HSE06@PBE gives ordered Cd$_{0.5}$Zn$_{0.5}$WO$_4$ (P2) a theoretical E$_g$ (direct) of 4.769 eV. HSE06@PBE gives LuNbO$_4$ (Cmmm) a theoretical E$_g$ (direct) of 4.339 eV. GW (G0W0@PBEsol) gives InAlO3 (R-3c) a theoretical E$_g$ (direct) of 3.676 eV. Measurements on unstrained SiC (3C, F-43m) find a smallest direct gap of 6.0 eV (298 K). HSE06@PBE predicts that SiC (P3m1) (-1.2% biaxial strain in the (10-10) plane) has a theoretical E$_g$ (direct) of 3.882 eV. HSE06@PBE predicts that ZrSi5N8 (Pm) (-0.8% biaxial strain in the (100) plane) has a theoretical E$_g$ (direct) of 4.038 eV. HSE06 predicts that KSbO3 (R-3) has a theoretical E$_g$ (direct) of 4.669 eV. Measurements on Cd0.6Zn0.4O (alloy, Fm-3m) find a smallest direct gap of 2.7 eV (film). HSEsol gives ordered Cd$_{0.6}$Zn$_{0.4}$O (I4/mmm) (on the lattice of Mg3Zn2O5) a theoretical E$_g$ (direct) of 3.638 eV. PBEsol+D3(BJ) predicts that ordered InTe$_{0.125}$S$_{0.125}$Se$_{0.75}$ (R3m) has a theoretical E$_g$ (direct) of 0.276 eV. PBE gives ZrNF (F$\bar{4}$3m) (-0.5% uniaxial strain along [001]) a theoretical E$_g$ (direct) of 3.759 eV. HSE06+D3(BJ)-ATM predicts that In5AlN6 (P3m1) has a theoretical E$_g$ (direct) of 1.044 eV. LDA predicts that ordered ZrS$_{1.5}$Se$_{0.5}$ (P3m1) has a theoretical E$_g$ (direct) of 0.942 eV. HSE06 predicts that ordered In$_{0.75}$Ga$_{0.25}$Se$_{0.75}$S$_{0.25}$ (P3m1) (-1% biaxial strain in the (0001) plane) has a theoretical E$_g$ (direct) of 1.438 eV.